ordered Hg0.5Zn0.5O in Cmmm, +2.4% uniaxial strain parallel to [100]; DFT (LDA); volume per atom 14.7 Å3/atom
Al4SnO8 in C2/m, -0.75% biaxial strain in the (001) plane; rigid-ion Morse (force field); strain energy per atom 1.357 meV per atom; half-trace of the in-plane stress tensor (compression negative) -2.851 GPa
TiMo2NbCo8 in P3m1; SevenNet-l3i5 (machine-learned potential); lowest Γ-point phonon frequency excluding acoustic modes (imaginary reported as negative) 51.03 cm-1
intermetallic PtNi2 in P-3m1; DFT-PBEsol (remark: without LO-TO splitting); maximum zone-center phonon frequency (no LO-TO splitting) 278 cm-1
PdTe2 in Pa-3; rVV10; volume per atom 25.8 Å3/atom; vs observed: PdTe2 (P-3m1): volume 23.90 Å³/atom (113 K, diffraction)
ordered InP0.5Sb0.5 in P-4m2; PET-OMat-S (machine-learned potential); lowest Γ-point phonon frequency excluding acoustic modes (imaginary reported as negative) 51.24 cm-1
lithium tantalum sulfide (LiTaS3) in R3c; DFT-PBE (remark: without LO-TO splitting); maximum zone-center phonon frequency (no LO-TO splitting) 448 cm-1
cobalt palladium nickel germanide (CoPdNi2Ge4) in Pm, +0.75% uniaxial strain parallel to [100]; DFT-PBEsol; near-Fermi-level density of states (DOS, window half-width ≈ 0.2 eV) 0.311 states/eV per atom; strain energy per atom 0.185 meV per atom; longitudinal stress in uniaxial tension (+) or compression (−) 0.731 GPa
ordered WS0.5Se1.5 in Pmn21; DFT (LDA); m_h* (harmonic average over directions) 0.787 mₑ
intermetallic AuCuSn2 in C2/m, -2% uniaxial strain parallel to [001]; PET-OMAD-S (machine-learned potential); volume per atom 20.2 Å3/atom
strontium barium ruthenium oxide (SrBaRu2O6) in P4/mmm, -1% (001) biaxial strain; DFT-PBEsol; magnetization M 0.32 μB/atom
VAsCl in P3m1; PBE+D2; near-Fermi-level density of states (DOS, window half-width ≈ 0.2 eV) 0.664 states/eV per atom; DOS spin polarization near E_F -15.29 %; largest on-site spin moment 0.517 Bohr magnetons
lanthanum gallium selenide (LaGaSe3) in Imma; DFT-PBE; structural energy difference relative to the R-3c form -1.21 meV per atom
MoReS2Te2 in P-6m2; PBE+D3(BJ); formation energy -0.38 eV atom⁻¹
ordered Si0.5Ge0.25Sn0.25 in P-6m2, +2.4% (0001) biaxial strain; DFT-PBEsol; lattice constant a 4.150 Å; lattice parameter c 13.32 Å; crystal density 4.137 g/cc; average nearest-neighbor distance 2.478 Å; shortest Si–X distance (X in the first shell) 2.384 Å; maximum first-shell Si–neighbour separation r_max 2.595 Å
Mn6O7F5 in Cm; DFT (r2SCAN); magnetization M 1.28 μB/atom